First-principles data

1. RbS3Cl (space group R3m): PBEsol (remark: doubtful) hole effective mass (harmonic mean over directions) 2.688 m0
2. trigonal ZnBeS2 (space group P3m1, no. 156): WC electron band mass 0.46 m0
3. trigonal Zn2STe (space group P3m1, no. 156), -3% isotropic strain within the (0001) plane: PBE calculated smallest valence-to-conduction band gap at the same k-point 0.176 eV
4. BeSnS2 (space group P-4m2): HSE03 calculated band gap 0.00 eV
5. HgAl2S4 (space group I-4): PET-OMAD-S (machine-learned potential) cell volume per atom 22.1 Å³/atom; vs measured: volume 22.07 Å³/atom (diffraction)
6. orthorhombic TiZrN (space group Pmn2_1, no. 31): r2SCAN cell volume per atom 14.2 Å³/atom
7. trigonal InYN2 (space group P3m1, no. 156): MACE-MPA-0 (machine-learned potential) C44 45.47 GPa, Poisson's ratio (Hill) 0.325, polycrystalline longitudinal elastic wave velocity v_l 5.508 km s⁻¹, isotropic aggregate V_S 2.806 km s⁻¹, Θ_D (elastic) 362.1 K
8. NaCl-type HfC, +4.5% [001]/[110] shear strain: PW91 D(E) averaged from about 0.2 eV below to about 0.2 eV above E_F 0.144 states/eV per atom
9. breithauptite (NiSb) (space group P6_3/mmc, no. 194), uniaxial [0001] strain of +3%, laterally clamped: SevenNet-l3i5 (machine-learned potential) strain energy E_s 7.482 meV per atom, uniaxial stress (tension positive) 4.367 GPa
10. bcc Rb, +1.6% isotropic strain within the (001) plane: r2SCAN product of resistivity and electron mean free path in the ab plane 26.47 10⁻¹⁶ Ω m², ρλ along the c-axis 26.53 10⁻¹⁶ Ω m²
11. hexagonal GaN, under an applied pressure of 8 GPa: PBEsol+D3(BJ) cell volume per atom 11.3 Å³/atom; vs measured: GaN (P63mc) at ambient pressure: volume 11.52 Å³/atom (diffraction)
12. delta-TiH2 (space group Fm-3m, no. 225), -3% isotropic strain within the (001) plane: LDA cell volume per atom 6.8 Å³/atom; vs measured: unstrained TiH2 (Fm-3m): volume 7.42 Å³/atom (diffraction)
13. rock-salt SrO (space group Fm-3m): LDA calculated smallest valence-to-conduction band gap at the same k-point 3.221 eV; vs measured: smallest direct gap 5.79 eV (NaCl structure, 2 K, at X)
14. cubic Mg2SiO4 (space group Fd-3m, no. 227), uniaxial [001] strain of +2.4%, laterally clamped: rigid-ion Morse (force field) strain energy E_s 4.774 meV per atom, uniaxial stress (tension positive) 6.300 GPa
15. tetragonal Zn2SSe (space group P-4m2, no. 115), -3% (001) biaxial strain, out-of-plane dimension fixed: Stillinger-Weber (force field) strain energy E_s 23.88 meV per atom, average in-plane normal stress (+ tensile, − compressive) -6.652 GPa
16. WAs2 (space group C2/m), on the lattice of NbAs2: optB88-vdW D(E) averaged from about 0.2 eV below to about 0.2 eV above E_F 0.453 states/eV per atom
17. hcp Hf (space group P6_3/mmc, no. 194): r2SCAN cell volume per atom 22.2 Å³/atom; vs measured: volume 22.35 Å³/atom (diffraction)
18. Cs4I3Br (space group Im-3m): PBEsol cell volume per atom 44.3 Å³/atom
19. CdMg2S3 (space group I-4m2): rev-vdW-DF2 cell volume per atom 24.3 Å³/atom
20. MoSi2-type Hf2Cu (space group I4/mmm): PET-OMAD-S (machine-learned potential) (remark: without LO-TO splitting) highest optical phonon frequency at Γ 155 cm-1
21. tetragonal Al2TaZr (space group P4/mmm, no. 123): PBE cell volume per atom 18.0 Å³/atom
22. ZnO (space group F-43m), +2.4% biaxial strain in the (001) plane: PBE cell volume per atom 12.5 Å³/atom; vs measured: unstrained ZnO (P63mc): volume 11.90 Å³/atom (298 K, diffraction)
23. CuPt-type AlInP2: PBEsol cell length a 4.007 Å, c-axis length 19.65 Å, calculated density 3.716 g/cm^3, ⟨d_NN⟩ 2.406 Å
24. hexagonal NbTaN2 (space group P-6m2, no. 187): PBEsol cell volume per atom 10.6 Å³/atom
25. stishovite (SiO2) (space group P4_2/mnm, no. 136), -1.2% [110] uniaxial strain: PBEsol cell volume per atom 7.8 Å³/atom; vs measured: unstrained SiO2 (P42/mnm): volume 7.75 Å³/atom (diffraction)
26. bcc Li, b.c.c. input cell: PET-OMat-S (machine-learned potential) cell volume per atom 20.2 Å³/atom; vs measured: volume 21.63 Å³/atom (293 K, diffraction)
27. tetragonal TaNbC2 (space group P4/nmm, no. 129): PET-OMAD-S (machine-learned potential) G_VRH 147.4 GPa, Hill Young's modulus E_H 378.2 GPa, C11 476.8 GPa, C12 262.9 GPa, C13 132.2 GPa, C33 603.7 GPa
28. trigonal GaCuAg (space group P3m1, no. 156): PBEsol formation energy 0.02 eV per atom
29. tetragonal Cd2SSe (space group P-4m2, no. 115), -1% [001] uniaxial strain: HSE06@PBE calculated band gap 1.65 eV
30. CsCl-type RhMg: r2SCAN room-temperature resistivity 4.4 μΩ-cm
31. orthorhombic B2AlN3 (space group Imm2, no. 44): PET-OMat-S (machine-learned potential) cell volume per atom 7.4 Å³/atom
32. tetragonal TiSiC2 (space group P-4m2, no. 115): PET-MAD-S 1.6 (machine-learned potential) formation energy -0.21 eV per atom